Simulation summary

crystal	system	theory	computed band gap E_g [eV]	lab value
wolframite-type magnesium wolframate	+2% biaxial strain in the (001) plane	HSE	4.9	unstrained MgWO4 (wolframite, monoclinic, P2/c): band gap = 4.06 eV